Calculated properties

Compound	Symmetry	System	Method	Remark	Volume [Å^3/atom]	measured
BaMgPH	P6_3mc	under biaxial strain of -1% in the (0001) plane	r²SCAN	-	23	-
CaMgSF2	P4mm	-	PET-MAD-S 1.6 (machine-learned potential)	-	16	-
AcGaF6	R-3m	at 8 GPa	r²SCAN	-	12	-
AgRu2	P6_3/mmc	-	HSEsol	-	14	-
MoPt2-type VPt2	Immm	-1% biaxial strain in the (001) plane	MEAM (force field)	-	14	unstrained VPt2 (Immm): volume = 14.39 Å³/atom (diffraction)
WSSe	R3m	under 6 GPa pressure	LDA	-	17	-
MgCdZn4Se2Te4	C222	-	PBEsol	-	28	-
CoAu3	P4/mmm	-	EAM (force field)	not the ground state	15	-
delafossite YCuO2	R-3m	-1% biaxial strain in the (11-20) plane	vdW-DF3-opt1	-	15	-
Ba6Se3TeS2	C2/m	under biaxial strain of -1% in the (001) plane	PBEsol	-	35	-
CuSi2P3	Imm2	under 9 GPa pressure	r²SCAN	-	17	-
SrPb5Te6	C2/m	under biaxial strain of +1.5% in the (010) plane	PBEsol	-	35	-
Hf2Pd3Ag	P4mm	-	r2SCAN+SOC	-	17	-
Mg2PtAg	Fm-3m	-	BLYP	-	18	-
Ta3Mo5	P4/mmm	-	HSE12s+SOC	-	16	-
Sr2PdAl2Ga	P-6m2	-	PBEsol	-	25	-
BaSr3Mg2P4	Cm	-	PBEsol	-	27	-
TiVW2N4	Amm2	-	PBEsol	-	9	-
LuNbS4	P2/c	-	OFR2	-	21	-
Cu4Zr2Se3S3	Cm	-	SG4	-	19	-
CaCu2GaSi	I4mm	-	HSE06	-	17	-
TiRuFeGe	F-43m	-1.5% uniaxial strain along [001]	PBEsol	-	13	-
K2HfF4BrCl	Cm	-	r²SCAN	-	22	-
V4GaGe	P4/mmm	under biaxial strain of +1% in the (001) plane	SevenNet-l3i5 (machine-learned potential)	-	14	-